## orthorhombic AgLiPd₂Hf₂ (Amm2, orthorhombic)
DFT (PBEsol) results
density of states within about 0.2 eV of the Fermi energy: 0.382 states/eV per atom
GH: 50.83 GPa
Young's modulus (Voigt–Reuss–Hill average): 134.9 GPa
polycrystalline Poisson's ratio ν (Hill average): 0.328
longitudinal sound velocity vl (polycrystalline): 4.196 km/s
aggregate shear-wave velocity VS: 2.125 km/s

## rhombohedral Cd₄BeS₄Se (R3m, rhombohedral)
DFT (PBEsol) results
computed bandgap: 0.85 eV

## tetragonal AlIrPt₂Co₂ (P4mm, tetragonal), at the lattice parameters of Co₂Pt₂NiAl
DFT (PBEsol) results
density of states within about 0.2 eV of the Fermi energy: 1.032 states/eV per atom
spin polarization near the Fermi level: -33.40 %
max. atomic spin moment ms: 1.787 μB

## tetragonal CsCl₂ (I4/mmm, tetragonal), -1.5% [100] uniaxial strain
DFT (PBEsol) results
strain energy: 0.316 meV/atom
uniaxial stress (+ tensile, − compressive): -0.179 GPa

## cubic Ba₄PoTe₃ (Pm3̄m, cubic)
WC results
computed bandgap: 1.51 eV

## monoclinic TaInTe₄ (P2/c, monoclinic)
r2SCAN+D3(BJ)-ATM results
atomic volume: 30.9 Å³ per atom

## rhombohedral Sc₂PAs (R3̄m, rhombohedral)
r2SCAN-L results
density of states within about 0.2 eV of the Fermi energy: 0.117 states/eV per atom

## V2CrCo6Al3 (Immm)
PET-OMat-S (machine-learned potential) results
B0: 192 GPa

## tetragonal HgRb₂F₅ (P4/mmm, tetragonal)
PET-MAD-S 1.6 (machine-learned potential) results
GH: 6.03 GPa
Young's modulus (Voigt–Reuss–Hill average): 16.45 GPa
elastic stiffness constant C11: 31.83 GPa
elastic stiffness constant C12: 5.37 GPa
elastic stiffness constant C13: 13.21 GPa
elastic stiffness constant C33: 71.49 GPa

## hexagonal Sn₂Ti₃Zr₃P (P6̄2m, hexagonal)
DFT (PBEsol) results
density of states within about 0.2 eV of the Fermi energy: 0.400 states/eV per atom
GH: 74.25 GPa
Young's modulus (Voigt–Reuss–Hill average): 187.6 GPa
elastic stiffness constant C11: 224.4 GPa
elastic stiffness constant C12: 80.53 GPa
elastic stiffness constant C13: 98.52 GPa

## fluorite-type SrCl₂
PET-OMat-S (machine-learned potential) results
atomic volume: 29.1 Å³ per atom
experiment: volume = 28.30 Å³/atom (diffraction)

## tetragonal TiHf₃CN₃ (I4mm, tetragonal)
PET-OMat-S (machine-learned potential) results
elastic stiffness constant C44: 137.1 GPa
polycrystalline Poisson's ratio ν (Hill average): 0.237
longitudinal sound velocity vl (polycrystalline): 6.290 km/s
aggregate shear-wave velocity VS: 3.694 km/s
ΘD (elastic): 540.7 K

## tetragonal BiCu₂LaO₂S₂ (P4mm, tetragonal)
MS-B86bl results
atomic volume: 16.6 Å³ per atom

## hexagonal RhBa₂ (P6₃mc, hexagonal)
HSE06 hybrid DFT results
min. optical phonon freq. at Γ (imag. as negative): 10.77 cm-1

## monoclinic Cd₃ZnBa₂O₆ (C2, monoclinic)
r2SCAN meta-GGA results
computed bandgap: 1.05 eV

## monoclinic Cd₃ZnSeS₂Te (Cm, monoclinic)
Stillinger-Weber (force field) results
B0: 61 GPa

## tetragonal Cu₂NiCo (I4̄m2, tetragonal)
PBEsol+DMFT results
largest paramagnetic-state d-shell local moment at long times: 1.465 μB
largest instantaneous d-shell magnetic moment: 1.776 μB
m*/m_band: 5.758

## cubic InCdBa₂ (Fm3̄m, cubic)
r2SCAN+D4 results
density of states within about 0.2 eV of the Fermi energy: 0.796 states/eV per atom
average electron speed at the Fermi level: 4.589 10⁵ m/s

## orthorhombic Al₃Ni₅ (Cmmm, orthorhombic)
r2SCAN meta-GGA results
maximum first-shell Ni–neighbour separation r_max: 2.949 angstrom

## cubic Pd₃VSe₄ (P4̄3m, cubic), at the lattice parameters of VNi₃Se₄
DFT (PBEsol) results
density of states within about 0.2 eV of the Fermi energy: 0.934 states/eV per atom

## YTa3Al8 (R3m), on the lattice of YZr3Al8
DFT (PBEsol) results
density of states within about 0.4 eV of the Fermi energy: 0.512 states/eV per atom

## trigonal MoWS₃Se (P3m1, trigonal)
r2SCAN+D3(BJ) results
min. optical phonon freq. at Γ (imag. as negative): 28.81 cm-1

## tetragonal Na₂TeO₄ (I4̄2m, tetragonal)
r2SCAN meta-GGA results
computed bandgap: 3.47 eV

## trigonal La₂CaTe₃ (P3̄m1, trigonal)
r2SCAN+rVV10 results
E_f: -1.86 eV per atom